r2SCAN run on wurtzite cadmium selenide [P63mc] finished: cell volume per atom = 28.9 Å³ per atom [experiment: volume = 28.05 Å³/atom (diffraction)]